How well do first-principles methods describe La3GeI3 (I4132)?

Volume. Experiment gives 35.75 Å³/atom (diffraction). Calculations give 36.13 Å³/atom with r²SCAN+rVV10.